Benchmark for YAuGe (P63mc)

Lattice constant c: lab: 7.301 Å (single crystal, 295 K, single-crystal X-ray diffraction); 7.309 Å (diffraction) | calculated: r2SCAN+D3 7.333 Å; SCAN 7.42 Å; RPBE 7.447 Å; revPBE 7.423 Å; LDA 7.144 Å; r2SCAN 7.412 Å; HSE06 7.318 Å; PBE 7.357 Å; r2SCAN+rVV10 7.349 Å; PBE0 7.301 Å; r2SCANh 7.394 Å; r2SCAN+D4 7.368 Å; B3LYP 7.51 Å; PBEsol 7.216 Å
Debye temperature: lab: 289 K (calorimetric, T^3 term of the low-temperature specific heat) | calculated: vdW-DF-cx 268 K; B3LYP 262 K; LDA 289 K; r2SCAN0 302 K; HSE06+D3 315 K; r2SCAN 273 K; HSE06 291 K; revPBE 259 K; PBE0 296 K; PBE 265 K; SCAN 274 K; MS2 284 K; BEEF-vdW 256 K; PBEsol 282 K
Band gap: lab: 0 eV (a metal, no gap) | calculated: rev-vdW-DF2 0.00 eV; r2SCAN 0.00 eV; PBE 0.00 eV; r2SCAN+D3(BJ)-ATM+SOC 0.00 eV; HSE06 0.00 eV; BEEF-vdW 0.00 eV; SCAN 0.00 eV; LDA (VWN) 0.00 eV; LDA 0.00 eV; r2SCAN+rVV10 0.00 eV; PBEsol 0.00 eV
Volume: lab: 20.52 Å³/atom (diffraction) | calculated: BLYP 22.55 Å³/atom; PBEsol 20.29 Å³/atom; BEEF-vdW 21.48 Å³/atom; B3LYP 21.84 Å³/atom; r2SCAN+rVV10 20.64 Å³/atom; PET-OMAD-S (machine-learned potential) 20.25 Å³/atom; HSEsol 20.21 Å³/atom; PBE0 20.77 Å³/atom; r2SCAN0 20.64 Å³/atom; HSE06 20.81 Å³/atom; r2SCAN 20.93 Å³/atom; LDA 19.76 Å³/atom; PBE 21.23 Å³/atom; HSE06+D3 19.76 Å³/atom
Lattice constant a: lab: 4.41 Å (diffraction); 4.406 Å (single crystal, 295 K, single-crystal X-ray diffraction) | calculated: PBEsol 4.413 Å; rVV10 4.516 Å; PBE0 4.44 Å; B3LYP 4.489 Å; MS2 4.407 Å; r2SCAN 4.422 Å; LDA 4.375 Å; revPBE 4.495 Å; vdW-DF2 4.599 Å; HSE06 4.439 Å; SCAN 4.373 Å; LAK 4.479 Å; PBE 4.472 Å; RPBE 4.504 Å